## low-temperature Ni₃Sn₂, biaxially strained by +2% in the (001) plane
GGA-PBEsol results
average volume per atom: 15.0 A^3/atom

## wurtzite ZnS, initially wurtzite
GGA-PBE results
calculated density: 4.008 g/cm3
average nearest-neighbor distance ⟨dNN⟩: 2.357 Å
lattice parameter a: 3.845 Å
cell parameter along the c axis: 6.306 Å
shortest Zn nearest-neighbor distance: 2.357 Å
experiment: density = 4.09 g/cm³ (wurtzite 2H, X-ray density), a = 3.82, c = 6.26 Å (wurtzite 2H, synthetic)

## Al₄PAs₃ in Fmm2
GGA-PBE results
average volume per atom: 22.9 A^3/atom

## PdSi in P2₁3
PW91 results
computed band gap: 0.00 eV
experiment: PdSi (B31, Pnma): band gap = 0 eV (a metal, no gap)

## B1 NaF, 8 GPa
r²SCAN results
average volume per atom: 10.8 A^3/atom
experiment: NaF (Fm-3m) at ambient pressure: volume = 12.49 Å³/atom (341 K, diffraction)

## SnGe₁₅ in P3m1
GFN1-xTB (tight binding) results
average volume per atom: 24.8 A^3/atom

## PbSnTe₂ in Pmma, +1% (001) biaxial strain, out-of-plane dimension fixed
LAK results
computed band gap: 0.00 eV

## Si₈CGe₇ in C2
GGA-PBEsol results
remark: doubtful: the gap is so narrow that the bands may be inverted
CBM effective mass: 0.27 m₀

## Os4HgPb in P-6m2
LDA results
magnetic moment per atom: 0.00 Bohr magnetons per atom

## HfTaSi in Pnma
PET-OMat-S (machine-learned potential) results
ΔEf: -0.68 eV per atom

## YTaAg3Ga3 in P-4m2, +1.5% biaxial strain in the (110) plane
MS2 results
remark: doubtful
DOS near EF (about ±0.2 eV): 0.504 states/eV per atom

## NiCl₂, 2D slab, +2.4% equibiaxial in-plane strain
GGA-PBE results
magnetic moment per atom: 0.67 Bohr magnetons per atom

## K₂MnF₆ in P6₃mc
PBE+U results
magnetic moment per atom: 0.33 Bohr magnetons per atom

## Sb₄Se₃S₃ in Pmn2₁, biaxially strained by -1.6% in the (010) plane
PET-MAD-S 1.6+D3(BJ) (machine-learned potential) results
strain-induced change in total energy: 2.794 meV per atom
avg. in-plane stress (+ = tension): -1.056 GPa

## BaPbRu2O6 in Imm2
MACE-MPA-0 (machine-learned potential) results
lowest Γ-point phonon frequency excluding acoustic modes (imaginary reported as negative): 17.48 1/cm

## PtNiGe in I4̄m2
LDA results
remark: doubtful: it includes the strain energy of another functional's geometry
ΔEf: -0.30 eV per atom

## ScInYN3 in P-3m1
PET-OMAD-S (machine-learned potential) results
bulk modulus: 174 GPa

## ZnIn₂TiN₄ in P6̄m2
PET-OMat-S (machine-learned potential) results
GH: 49.23 GPa
polycrystalline Young's modulus (Hill): 131.6 GPa
second-order elastic constant C11: 230.9 GPa
second-order elastic constant C12: 160.7 GPa
second-order elastic constant C13: 72.75 GPa
second-order elastic constant C33: 178.6 GPa

## KNaBeF₄ in P6₃
GGA-PBEsol results
average volume per atom: 15.4 A^3/atom

## WHfS₄, 2D slab
PW91 results
E_vac − EF: 6.15 eV

## TaWMo₂P₄ in Pmm2
r²SCAN results
DOS near EF (about ±0.2 eV): 0.355 states/eV per atom

## 4H-SiC in P63mc, +2.4% uniaxial strain along [1-100], other dimensions held
r²SCAN results
mean clamped-ion dielectric constant: 6.687
experiment: unstrained SiC (4H, P63mc): electronic permittivity = 6.78 (along c)

## GeSi₃O₈ in Cmmm, +3% (010) biaxial strain, out-of-plane dimension fixed
PBEsol+D3(BJ) results
computed band gap: 2.76 eV

## Cd₃Mg₅ in Pmm2
GGA-PBEsol results
DOS near EF (about ±0.2 eV): 0.333 states/eV per atom